Simulation summary

Crystal  Symmetry  System  Theory  Volume [Å³ per atom]  experiment
MoAl2  I41/amd  at 2 GPa  GGA-PBE  15  -
Na₂LaYO₄  No. 12  -3% axial strain in the [100] direction  GGA-PBE  15  -
YFe2Si2  I4/mmm  -  vdW-DF-cx  15  -
B2 CoAl  Pm-3m  -  AM05  11  -
Fe₂Co₃Ag₃  No. 99  +1.5% axial strain in the [001] direction  GGA-PBEsol  13  -
Nb₈Ni₂SnSi  No. 89  -  GGA-PBEsol  16  -
Ta₅NbV₂C₈  No. 10  +0.5% axial strain in the [100] direction  r²SCAN  11  -
BaS  F-43m  -  GGA-PBEsol  42  BaS (Fm-3m): volume 32.58 Å³/atom (diffraction)
AuInF4  Cmmm  -  PET-MAD-S 1.6+D3(BJ) (machine-learned potential)  17  -
vacancy-ordered double perovskite Rb2SnBr6  Fm-3m  -  CHGNet 0.3.0+D3(BJ) (machine-learned potential)  34  -
Sc2InGa3N6  Pm  -1% biaxial strain in the (001) plane  PET-OMAD-S (machine-learned potential)  10  -
SiGe  P63/mmc  -  PET-OMAD-S (machine-learned potential)  18  -
TaP  No. 225  -  r²SCAN  16  -
TaSi₇C₈  No. 160  +0.8% axial strain in the [0001] direction  PET-MAD-S 1.6 (machine-learned potential)  11  -
SnC  R3m  -  GGA-PBEsol  16  -
W₃Ge₂Si₄  No. 42  -1.2% axial strain in the [010] direction  SevenNet-l3i5 (machine-learned potential)  14  -